Simulation summary

tetragonal PbBaO3, -1% (100) biaxial strain
functional: HSE06
calculated direct gap Eg,dir: 0.380 eV

vacancy-ordered double perovskite SnRb2Cl6 (Fm-3m, No. 225), ε_[001] = +2%, uniaxial
functional: evGW0@r2SCAN
calculated direct gap Eg,dir: 5.733 eV
lab value: unstrained SnRb2Cl6 (Fm-3m): optical gap 4.42 eV (powder, diffuse reflectance)